Calculated properties

Q: What does HSE06 hybrid DFT give for tetragonal NaMgAs (space group P4/nmm)?
A: The average volume per atom is 22.8 Å³/atom.
As measured, it has a volume of 23.26 Å³/atom (diffraction).

Q: What does r2SCAN meta-GGA give for hexagonal RbAgS (space group P6_3/mmc)?
A: The average volume per atom is 27.0 Å³/atom.

Q: What does PET-MAD-S 1.6 (machine-learned potential) give for rhombohedral KBa2TlI6 (space group R3)?
A: The average volume per atom is 52.3 Å³/atom.

Task: estimate the r2SCAN+D3(BJ)-ATM result for HfTi2SiC4 (space group P3m1).
Answer: average volume per atom 12.9 Å³/atom

Q: What does PET-OMat-S (machine-learned potential) give for tetragonal PtB (space group I4/mmm)?
A: The average volume per atom is 14.0 Å³/atom.
Measurements on PtB (P63/mmc) find a volume of 9.91 Å³/atom (diffraction).

Task: estimate the r2SCAN meta-GGA result for LiCaN (space group P42/mmc).
Answer: average volume per atom 15.4 Å³/atom

Q: What does WC give for half-Heusler ScRhTe?
A: The average volume per atom is 20.3 Å³/atom.

Task: estimate the PET-OMAD-S+D3(BJ) (machine-learned potential) result for NaMgBi (space group F-43m).
Answer: average volume per atom 27.7 Å³/atom

Task: estimate the r2SCAN meta-GGA result for orthorhombic KSe (space group Immm).
Answer: average volume per atom 37.0 Å³/atom

Task: estimate the DFT-LDA result for orthorhombic Al3BAs2P2 (space group Fmm2).
Answer: average volume per atom 18.6 Å³/atom

Q: What does vdW-DF-cx give for trigonal InSbCl6 (space group P312)?
A: The average volume per atom is 28.5 Å³/atom.

Task: estimate the TM result for CaGeO3 (space group R-3).
Answer: average volume per atom 11.7 Å³/atom
When CaGeO3 (Pnma) is measured, the volume is 10.32 Å³/atom (diffraction).

Task: estimate the PET-OMat-S (machine-learned potential) result for trigonal AlInWO6 (space group P312) (biaxially strained by +2% in the (10-10) plane).
Answer: average volume per atom 11.2 Å³/atom

Task: estimate the revPBE0 result for rhombohedral BaSr2V2O8 (space group R3m).
Answer: average volume per atom 15.2 Å³/atom

Q: What does HSE06 hybrid DFT give for rhombohedral Pb3Sn2Se5 (space group R-3m)?
A: The average volume per atom is 28.5 Å³/atom.

Q: What does rev-vdW-DF2 give for rhombohedral AlSe (space group R-3m)?
A: The average volume per atom is 25.3 Å³/atom.